First-principles data

| crystal | space group | case | method | remark | result | measured |
|---|---|---|---|---|---|---|
| Al1 Co1 Mn2 | F4̄3m | - | r2SCAN+rVV10 | - | calculated occupied-unoccupied gap 0.000 eV | - |
| S4 Sn1 Ti1 (001) | P2₁/c | 9.1 Å film | HSE | - | calculated bandgap energy 0.85 eV | - |
| Al1 Ni5 | P6̄2m | Hg_{Al} defect, 1 in 6 | GGA-PBEsol | - | near-Fermi-level density of states (DOS, window half-width ≈ 0.4 eV) 1.431 states/eV per atom; spin polarization near the Fermi level -25.54 %; net magnetic moment of the simulation cell (spin only) 7.005 μB; maximum local spin moment 0.289 μB | - |
| B20 NiSi (001) | P2₁3 | 6.7 Å film | BLYP | - | near-Fermi-level density of states (DOS, window half-width ≈ 0.2 eV) 0.365 states/eV per atom | - |
| Br1 Cs2 Hg1 (001) | Cmcm | 5.2 Å film | GGA-PBEsol | - | near-Fermi-level density of states (DOS, window half-width ≈ 0.2 eV) 0.509 states/eV per atom | - |
| Cu4 In1 Tb1 | F4̄3m | Sc_{Tb} defect, 1 in 4 | PBEsol+SOC | - | near-Fermi-level density of states (DOS, window half-width ≈ 0.4 eV) 0.903 states/eV per atom; net magnetic moment of the simulation cell (spin only) 17.89 μB; maximum local spin moment 5.691 μB; maximum absolute site-resolved orbital moment m_orb 1.857 μB | - |
| As2 Ca2 Pt1 (110) | C2/m | 7.9 Å film | GGA-PBEsol | - | surface energy σ 1.04 J/m^2 | - |
| LaUAs2 | P4/mmm | - | SevenNet-0 (machine-learned potential) | - | volume per atom 26.9 Å3/atom | - |
| In3 P2 Sb1 (110) | Cmc2₁ | 4.2 Å film | HSE | - | calculated direct gap E_g,dir 2.583 eV | - |
| Ir4Rh4Ni | I4/mmm | - | HSE12s | - | calculated bandgap energy 0.00 eV | - |
| Np1 Sb2 (110) | Cmce | 4.3 Å film | GGA-PBEsol | - | calculated bandgap energy 0.00 eV | - |
| Cu1 Mn1 Se3 Sr1 (010) | P2₁/m | 7.8 Å film | BEEF-vdW | - | work function φ 4.33 eV | - |
| Ag5 Sr1 | F4̄3m | Zr_{Sr} defect, 1 in 4 | r2SCAN-L | doubtful: it includes the strain energy of another functional's geometry | energy of substitution 1.57 eV | - |
| Ag5 Al9 Ca6 Pd1 | P1 | far pair | DFT-LDA | - | near-Fermi-level density of states (DOS, window half-width ≈ 0.4 eV) 0.473 states/eV per atom | - |
| Al1 In5 P6 | C2 | Te_{P} defect (site 3 of 3), 1 in 18 | GGA-PBEsol | doubtful: it relaxed to a cell whose proportions differ from the given one's by over 8% | calculated widest DOS gap near the Fermi level E_F 0.828 eV; calculated occupied-unoccupied gap 0.000 eV | - |
| Li2PtF6 | P42/mnm | - | GGA-PBEsol | - | volume per atom 11.0 Å3/atom | volume = 10.93 Å³/atom (150 K, diffraction) |